When BiPtZr6Sb [P-6, hexagonal] is calculated with HSE06, the B0 is 123 GPa.

Experimentally, unstrained CrSi2 (P6222) has a smallest direct gap of 0.67 eV (optical absorption). When C40 chromium disilicide (+4.5% [11-20] uniaxial strain, lateral dimensions fixed) is calculated with LDA, the calculated smallest direct gap is 0.399 eV.

We ran r2SCAN on Al5Co [I4/mcm, tetragonal] and found that its average DOS within approximately ±0.4 eV of the Fermi level is 0.288 states/eV per atom.

We ran r2SCAN on MgCdV2O7 [C2] (remark: doubtful) and found that its hole effective mass mh* harmonically averaged over directions is 3.746 m0.

We ran r2SCAN+rVV10 on Ga2AuPt3Mg4 [C2, monoclinic] and found that its average DOS within approximately ±0.4 eV of the Fermi level is 0.299 states/eV per atom.

We ran PBEsol on K2Li2MgZnTe4 [Cm] and found that its average volume per atom is 29.7 Å³/atom.

We ran PBEsol on MgPb3Se2Te2 [R3m, rhombohedral] (under biaxial strain of -1% in the (10-10) plane) (remark: without LO-TO splitting) and found that its highest-frequency Γ mode without LO–TO splitting is 212 cm⁻¹.

We ran PBEsol on 3C-silicon carbide (under biaxial strain of +1% in the (110) plane) and found that its lowest Γ-point phonon frequency excluding acoustic modes (imaginary reported as negative) is 763.2 cm⁻¹.

We ran GW (G₀W₀@HSE06) on AuAlS2 [C2/c] (+1.5% biaxial strain in the (001) plane) and found that its calculated smallest direct gap is 2.158 eV.

We ran r2SCAN on 1T-titanium diselenide (-1.2% [1-100] uniaxial strain) and found that its average DOS within approximately ±0.2 eV of the Fermi level is 0.237 states/eV per atom and its average band velocity magnitude at EF is 3.467 10⁵ m/s.

We ran r2SCAN+D3(BJ) on HfTeSe [C2/m, monoclinic] (under biaxial strain of -1.5% in the (100) plane) (remark: without LO-TO splitting) and found that its highest-frequency Γ mode without LO–TO splitting is 213 cm⁻¹.

As measured, unstrained Ni2ZrSi2 (I4/mmm) has a volume of 13.61 Å³/atom (diffraction). We ran r2SCAN on Ni2ZrSi2 [I4/mmm, tetragonal] (+1.5% [001] uniaxial strain) and found that its average volume per atom is 13.6 Å³/atom.

When K3BO3 [P63/m, hexagonal] is calculated with MACE-MPA-0+D3(BJ) (machine-learned potential), the lowest Γ-point phonon frequency excluding acoustic modes (imaginary reported as negative) is 58.50 cm⁻¹.

When Cu2FeSr3O6 [C2/m, monoclinic] (constrained to the Ca3FeCu2O6 lattice) is calculated with LDA+SOC, the magnetization M is 0.28 Bohr magnetons per atom.

We ran HSE06 on M-type LuTaO4 [C2/c] (-1.6% biaxial strain in the (001) plane) and found that its calculated smallest direct gap is 5.766 eV.

When AlPt [Pmma] is calculated with HISS, the average DOS within approximately ±0.4 eV of the Fermi level is 0.237 states/eV per atom.

When Nb4Ta3 [I4/mmm, tetragonal] is calculated with HSEsol, the average volume per atom is 17.5 Å³/atom.

We ran r2SCAN on PtMo3Hf2 [R-3m, rhombohedral] and found that its lowest Γ-point phonon frequency excluding acoustic modes (imaginary reported as negative) is 83.05 cm⁻¹.

When Sn3GeO8 [Immm] is calculated with optB88-vdW, the calculated bandgap is 0.71 eV.

When Cs2BiOF5 [I4mm] is calculated with optB88-vdW, the calculated smallest direct gap is 1.831 eV.

When Hg3GeO4 [P1, triclinic] is calculated with LDA (remark: without LO-TO splitting), the highest-frequency Γ mode without LO–TO splitting is 774 cm⁻¹.

Measurements on ZnMgO2 (alloy, P63mc) find a band gap of 4.5 eV (film). We ran r2SCAN on ZnMgO2 [P4/mmm, tetragonal] (+1.5% [110] uniaxial strain) and found that its calculated smallest direct gap is 3.587 eV.

When Tl2ZnSiP4 [I-42m, tetragonal] is calculated with r2SCAN+SOC (remark: doubtful), the CBM effective mass is 0.14 m0.

Experimentally, SnCu3 (phase not stated) has a formation enthalpy of -30.1 kJ/mol. We ran LDA on SnCu3 [Pm-3m, cubic] and found that its ΔEf is 0.09 eV per atom.

When ZnMnSn [P4/nmm] is calculated with PBEsol (remark: not the ground state), the average volume per atom is 16.4 Å³/atom.

We ran PBEsol+SOC on Ni7Mn [Fm-3m, cubic] and found that its magnetization M is 0.96 Bohr magnetons per atom.

We ran SevenNet-0 (machine-learned potential) on ZnMg4S5 [I-4m2, tetragonal] (remark: without LO-TO splitting) and found that its highest-frequency Γ mode without LO–TO splitting is 361 cm⁻¹.

As measured, Sc2Se3 (Fddd) has a band gap of 2.13 eV. We ran r2SCAN on Sc2Se3 [R-3c] and found that its calculated bandgap is 1.45 eV.

When SnPd2CuAu2 [R3m, rhombohedral] is calculated with PET-MAD-S 1.6 (machine-learned potential), the average volume per atom is 17.5 Å³/atom.

We ran r2SCAN+rVV10 on Ag2SCl6 [C2/m, monoclinic] and found that its calculated bandgap is 1.74 eV.

We ran MACE-MPA-0 (machine-learned potential) on CoRhTa [P63/mmc, hexagonal] (remark: without LO-TO splitting) and found that its highest-frequency Γ mode without LO–TO splitting is 234 cm⁻¹.

We ran HSE12 on NiCr4AgTe8 [F-43m, cubic] (remark: doubtful) and found that its largest single-site spin moment (m_max) is 3.317 μB.